Simulation summary

Sn2GeSi2 [R-3m] was studied in PET-MAD-S 1.6 (machine-learned potential), where its average volume per atom equals 26.2 Å^3/atom. Within PET-OMat-S (machine-learned potential), MgY4Se7 [Cm] is found to have an average volume per atom of 25.4 Å^3/atom. Y3LuAl4 [Im-3m] was studied in r²SCAN, where its average volume per atom equals 22.9 Å^3/atom. Zn3S2Se [Pmn2_1] was studied in PET-OMAD-S (machine-learned potential), where its average volume per atom equals 20.2 Å^3/atom. Within MACE-MPA-0 (machine-learned potential), L12 FePt3 [Pm-3m] (-1.5% uniaxial strain along [110]) (remark: not the ground state) is found to have an average volume per atom of 14.9 Å^3/atom. When unstrained FePt3 (Pm-3m) is measured, the volume is 14.42 Å³/atom (diffraction). IrCoGe4 [P4/mmm] was studied in vdW-DF3-opt2, where its average volume per atom equals 16.2 Å^3/atom. Within GGA-PBEsol, ZnS [P6_3mc] (under biaxial strain of +3% in the (0001) plane) is found to have an average volume per atom of 20.0 Å^3/atom. In experiments on unstrained ZnS (16-layer polytype, P63mc), the volume is 19.78 Å³/atom (diffraction). Within GGA-PBEsol, Si7C [P-4m2] is found to have an average volume per atom of 17.2 Å^3/atom. TaAgPtZn [I-4m2] was studied in HSE (remark: doubtful: it relaxed to a cell whose proportions differ from the given one's by over 8%), where its average volume per atom equals 16.0 Å^3/atom. Within GGA-PBEsol, VAu4 [C2/m] is found to have an average volume per atom of 16.4 Å^3/atom. Within OFR2, K2SeO3 [P-3m1] is found to have an average volume per atom of 18.8 Å^3/atom. NiAu [P4/nmm] (at a pressure of 8 GPa) was studied in HSE (remark: doubtful: the cell isn't fully relaxed), where its average volume per atom equals 14.0 Å^3/atom.